{"compound": "FeCo₃", "space_group": "P4/nmm", "method": "DFT-r2SCAN", "calculated energy band gap [eV]": 0.00}
{"compound": "La₄Ge₃S₁₂", "space_group": "R3c", "method": "DFT-r2SCAN", "dE_g/dP [meV/GPa]": 3.8, "calculated volume deformation potential of the band gap aV [eV]": -0.20, "calculated direct-gap volume deformation potential aV [eV]": -0.44, "K [GPa]": 52.3}
{"compound": "ZrPdAuGa", "space_group": "F-43m", "method": "DFT-r2SCAN", "real permittivity ε′ at 633 nm": -3.6, "imaginary part of the dielectric function at 633 nm": 17}
{"compound": "NaY(CO3)F2", "space_group": "Pnma", "method": "DFT-r2SCAN", "average electron effective mass [m_e]": 2.60}
{"compound": "Ca₃LaRh", "space_group": "C2/m", "method": "DFT-r2SCAN", "unscreened free-carrier plasma energy ħω_p [eV]": 2.08, "unscreened plasma energy (minimum over polarisation directions) [eV]": 1.68, "lowest plasmon frequency [eV]": 9.90, "plasmonic quality factor −ε1/ε2 at 633 nm": 0.58, "fraction of incident sunlight absorbed by an opaque specimen [%]": 42, "luminous transmittance of a 10 nm thick film [%]": 49}
{"compound": "Sc2FeZn", "space_group": "P4/mmm", "method": "DFT-r2SCAN", "average QTAIM atomic volume of Sc [Å3]": 11.9, "average QTAIM atomic volume of Fe [Å3]": 23.2, "average QTAIM atomic volume of Zn [Å3]": 23.8}
{"compound": "Gd(SeO₃)F", "space_group": "P1̄", "method": "DFT-r2SCAN", "300 K effective density of valence-band states NV [cm⁻³]": 1.1e+20, "splitting between the top valence band and the next same-spin band [eV]": 0.05, "energy offset to the valence-band maximum of the other spin channel [eV]": 0.06}
{"compound": "Ba₂Pd₄AuSn₃", "space_group": "P4̄m2", "method": "DFT-r2SCAN", "Ba 5d PDOS at EF (states/eV/Ba atom)": 0.55, "Pd 4d PDOS at EF (states/eV/Pd atom)": 0.27, "Au 5d PDOS at EF (states/eV/Au atom)": 0.11, "Sn 5s PDOS at EF (states/eV/Sn atom)": 0.051, "Sn 5p PDOS at EF (states/eV/Sn atom)": 0.81}
{"compound": "LaNi₂RuB", "space_group": "P4/mmm", "system": "99Ru Mössbauer spectrum", "method": "DFT-r2SCAN", "chemical isomer shift of Ru relative to ruthenium metal [mm/s]": -0.39, "electric quadrupole interaction parameter eQV_zz for ruthenium [mm/s]": -0.58, "electric field gradient (EFG) Vzz at ruthenium nuclei [×10²¹ V/m²]": -7.48, "electric field gradient asymmetry η at the ruthenium nucleus": 0.00}
{"compound": "Cs₃SnTe₃", "space_group": "C2/c", "method": "DFT-HSE06", "calculated energy band gap [eV]": 1.87}
{"compound": "Sc₄BBr₅", "space_group": "C2/m", "method": "DFT-r2SCAN", "electric field gradient (EFG) Vzz at boron nuclei [×10²¹ V/m²]": -0.24, "electric field gradient asymmetry η at the boron nucleus": 0.14, "B NQCC (absolute value) [MHz]": 0.231, "highest pure quadrupole resonance frequency of boron [MHz]": 0.116}
{"compound": "Cs₄PbO₃", "space_group": "P2₁", "method": "r²SCAN+rVV10", "dE_g/dP [meV/GPa]": 116, "calculated volume deformation potential of the band gap aV [eV]": -2.49, "calculated direct-gap volume deformation potential aV [eV]": -1.54, "K [GPa]": 21.6}
{"compound": "Ti5In2Ga", "space_group": "I4/mmm", "method": "DFT-r2SCAN", "shear modulus [GPa]": 57.2, "Young's modulus E [GPa]": 146, "Poisson ratio (ν)": 0.27, "calculated density [g cm⁻³]": 6.28, "K [GPa]": 106, "universal anisotropy index (5G_V/GR + KV/KR − 6)": 1.9}
{"compound": "Ta₂WBe₂", "space_group": "P4/mbm", "method": "DFT-r2SCAN", "real permittivity ε′ at 633 nm": 0.12, "imaginary part of the dielectric function at 633 nm": 18}
{"compound": "Zr2AuB2", "space_group": "Cmmm", "method": "DFT-r2SCAN", "E_form [eV per atom]": -0.82}
{"compound": "K2CaNpSe4", "space_group": "P2/m", "method": "r²SCAN+rVV10", "Np atomic magnetic moment μ(Np) [μ_B]": 3.06}
{"compound": "Fr₂KTlCl₆", "space_group": "Fm3̄m", "method": "DFT-HSE06", "calculated min. direct gap [eV]": 3.77, "calculated band gap with SOC [eV]": 3.70, "calculated minimum direct band gap with spin-orbit coupling [eV]": 3.76}
{"compound": "SrAgCrSe₃", "space_group": "P2₁/m", "method": "DFT-r2SCAN", "elastic stiffness constant C46 [GPa]": -2.9}
{"compound": "LaSi₃N₅", "space_group": "P2₁2₁2₁", "method": "DFT-HSE06", "calculated min. direct gap [eV]": 4.80, "calculated band gap with SOC [eV]": 4.72, "measured": "optical gap 4.5 eV (as the onset of absorption, at an unstated temperature, by diffuse reflectance)"}
{"compound": "RbTl₂NpF₈", "space_group": "I4̄m2", "method": "DFT-r2SCAN", "formation energy relative to the convex hull [meV atom⁻¹]": 40, "cohesive energy Ec [eV per atom]": 4.36, "calculated density [g cm⁻³]": 6.45, "formation energy with SOC [eV per atom]": -2.978}
{"compound": "YMn₃Ni₂", "space_group": "Cmmm", "method": "DFT-r2SCAN", "Im ε_inter at ħω = 3 eV": 14, "Im ε_inter at ħω = 5 eV": 7.2}
{"compound": "K₂HfSe₃", "space_group": "C2/m", "method": "r²SCAN+rVV10", "average electron effective mass [m_e]": 1.30}
{"compound": "BaAgPdF₆", "space_group": "P1", "method": "DFT-r2SCAN", "F 2p orbital occupancy per atom": 5.7, "centroid of the occupied F 2p PDOS (E_VBM = 0) [eV]": -3.71}
{"compound": "Rh₇Ir₅", "space_group": "Cmmm", "method": "DFT-r2SCAN", "absorption cross section per unit volume of a small sphere in water from 400 to 700 nm [μm²/μm³]": 6.4, "absorption cross section per unit volume of a small sphere in water from 700 to 1350 nm [μm²/μm³]": 1.6}